Task: estimate the HSE06+D3 result for orthorhombic lanthanum ferrite in #62 (remark: in its own antiferromagnetic order).
Answer: net magnetization 0.00 μ_B/atom
Experimentally, it has a saturation moment per atom of 0.0088 μB (orthorhombic perovskite, single crystal, in a saturating field, weak ferromagnetic moment of canted antiferromagnet).

Q: What does HSE give for D022 TaPd3 in I4/mmm?
A: The net magnetization is 0.04 μ_B/atom.

Q: What does vdW-DF3-opt2 give for hexagonal Laves phase GdRu2?
A: The formation energy from the elements is -0.26 eV/atom.
In experiments on it, the formation enthalpy is -65.1 kJ/mol (powder, direct synthesis calorimetry).

Task: estimate the r2SCAN+rVV10 result for rock salt uranium nitride.
Answer: energy required to separate the solid into free neutral atoms 6.95 eV/atom
When it is measured, the cohesive energy is 6.68 eV per atom (cubic, atomization enthalpy at 298 K, thermochemical cycle).

Q: What does r2SCAN0 give for eta-Ni3Ti?
A: The G_iso is 114 GPa, the Young's modulus of a randomly oriented polycrystal is 295 GPa, the effective isotropic Poisson ratio is 0.287, the elastic stiffness c11 is 398 GPa, the elastic stiffness c12 is 158 GPa and the elastic stiffness c13 is 138 GPa.

Q: What does revPBE give for HoRh2 in Fd-3m?
A: The volume per atom is 18.0 Å3/atom.
As measured, it has a volume of 17.06 Å³/atom (diffraction).

Q: What does vdW-DF3-opt2 give for GdH2NO5 in #4?
A: The volume per atom is 9.9 Å3/atom.
In the lab, GdH2NO5 (P21) shows a volume of 10.11 Å³/atom (296 K, diffraction).

Task: estimate the CAM-B3LYP result for bismuth tungstate in #29 (on the r2SCAN structure).
Answer: calculated energy gap 6.30 eV